AlCu2Rh (P4/mmm) / revTPSS / V/N: 12 Å³/atom
Sn2HfS3Se3 (P3m1) / PBE+D3(BJ) / theoretical density: 5.819 g/cm3 / mean nearest-neighbor separation: 2.620 angstrom / lattice constant a: 3.721 angstrom / lattice parameter c: 17.83 angstrom / mean Hf-site bond distance (CN = 6): 2.618 angstrom
Sc4Sb2O (I4/mmm) / MACE-MPA-0 (machine-learned potential) / shear modulus (VRH average): 17.17 GPa / polycrystalline Young's modulus (Hill): 48.18 GPa / C11: 139.5 GPa / C12: 62.94 GPa / C13: 55.01 GPa / C33: 121.0 GPa
CdS (P63/mmc), +2% uniaxial strain parallel to [11-20] / MACE-MPA-0+D3(BJ) (machine-learned potential) / total energy per atom referenced to zero strain: 1.547 meV atom⁻¹ / tension-positive uniaxial stress: 1.199 GPa
AgLaOS (P3m1) / r2SCAN+D3(BJ)-ATM / V/N: 22 Å³/atom [measured: AgLaOS (P4/nmm): volume 18.53 Å³/atom (diffraction)]
NbNaS2 (P63/mmc) / revPBE / calculated electronic band gap: 0.7 eV
Ni2KF5 (Imma) / r2SCAN / magnetic moment: 0.5 μB/atom
YNbCoAu (Amm2), +1.5% uniaxial strain along [001] / SevenNet-l3i5 (machine-learned potential) / total energy per atom referenced to zero strain: 0.334 meV atom⁻¹ / tension-positive uniaxial stress: 0.371 GPa